Computed values

1. MgCd4Te5 (R3m), +0.75% uniaxial strain along [1-100]: DFT-HSE06 computed minimum vertical band gap 1.691 eV, energy relative to the unstrained structure 0.251 meV per atom, uniaxial stress (tension positive) 0.308 GPa
2. Li₂AuCl (Fm3̄m): HSEsol computed minimum vertical band gap 1.091 eV
3. 15R-zinc sulfide (R3m), uniaxial [11̄00] strain of -3%: DFT-HSE06 computed minimum vertical band gap 3.349 eV [observed: unstrained ZnS (β, F-43m): band gap 3.6 eV (0 K)]
4. ZrIrAs (F4̄3m), lattice fixed to that of TiIrAs: DFT-HSE06 computed minimum vertical band gap 2.295 eV
5. ScGa₂AlN₄ (Pmm2): DFT-HSE06 computed minimum vertical band gap 3.958 eV
6. Pb₄Zr₃O₁₀ (I4/mmm): DFT-HSE06 computed minimum vertical band gap 3.134 eV
7. α-beryllium oxide, +6.75% shear deformation between [11̄00] and [112̄0]: PBEsol+D3(BJ) computed minimum vertical band gap 7.459 eV [observed: unstrained BeO (P63mc): band gap 10.5 eV (300 K, average over anisotropy)]
8. CaGe₄O₉ (C2), biaxially strained by +0.5% in the (010) plane: PBE0-1/3 computed minimum vertical band gap 6.743 eV
9. B1 magnesium oxide, +1.5% shear deformation between [001] and [110]: AM05 computed minimum vertical band gap 4.641 eV [observed: unstrained MgO (Fm-3m): band gap 7.67 eV (ground-state structure, not zinc-blende; at Γ)]
10. AgCaScF₆ (P3): DFT-HSE06 computed minimum vertical band gap 5.765 eV, Hill shear modulus 37.15 GPa, modulus of elasticity (Hill average) 98.73 GPa, C11 133.6 GPa, C12 66.46 GPa, C13 79.38 GPa
11. BeZn₂S₂Te (Imm2): DFT-HSE06 computed minimum vertical band gap 2.397 eV
12. Mg₂HgZn₂Se₅ (R3m), uniaxial [112̄0] strain of +3%, laterally clamped: DFT-r2SCAN computed minimum vertical band gap 0.920 eV
13. cinnabar (HgS) (P3221): HSE06+D3(BJ) computed minimum vertical band gap 2.141 eV [observed: band gap 2.1 eV (red form)]
14. rocksaline MgMoN₂, biaxially strained by +1% in the (0001) plane: DFT (LDA) computed minimum vertical band gap 1.562 eV
15. Cd3Zn3S4Se2 (P3m1): TASK computed minimum vertical band gap 2.726 eV
16. sodium disulfide (NaS) (P6̄m2): DFT-HSE06 computed minimum vertical band gap 2.591 eV
17. ordered Mg₀.₅Cd₀.₅S (R3m), biaxially strained by -0.75% in the (0001) plane: PBEsol+D3(BJ) computed minimum vertical band gap 2.045 eV
18. KNaIn₂Br₄ (P2/m): DFT-PBEsol computed minimum vertical band gap 2.208 eV
19. BiSeBr (P63mc), +0.75% biaxial strain in the (0001) plane: r²SCAN+D3(BJ)+SOC computed minimum vertical band gap 0.757 eV [observed: BiSeBr (Pnma): smallest direct gap 1.54 eV (film, room-temperature photoluminescence peak)]
20. Sc₂Se₂Te (Immm): HISS computed minimum vertical band gap 2.488 eV, direction-averaged hole mass m_h (harmonic mean) 0.260 m0
21. Li₂Nb₂Se₃S (P3m1), uniaxial [112̄0] strain of -3%: DFT-HSE06 computed minimum vertical band gap 1.672 eV, energy relative to the unstrained structure 8.463 meV per atom, uniaxial stress (tension positive) -5.372 GPa
22. Ti2SSeTe2 (Pm), on the lattice of Hf2SSeTe2: HSE06+D3(BJ) (remark: doubtful: the gap is so narrow that the bands may be crossed or inverted) computed minimum vertical band gap 0.257 eV
23. cadmium metaborate (CdB₂O₄) (Cccm), uniaxial [100] strain of -0.8%: PBEsol0+SOC computed minimum vertical band gap 5.544 eV
24. Ge₂ZrTiO₈ (Imm2): DFT-HSE06 computed minimum vertical band gap 3.443 eV